First-principles data

ordered GeS0.5Se0.5 [Pmc2_1], two-dimensional (2D) nanosheet, layer count 4
functional: HSE06@PBE
remark: doubtful
ionization energy: 5.04 eV
observed: GeS0.5Se0.5 (alloy, Pnma): ionisation energy 5.6 eV (XPS)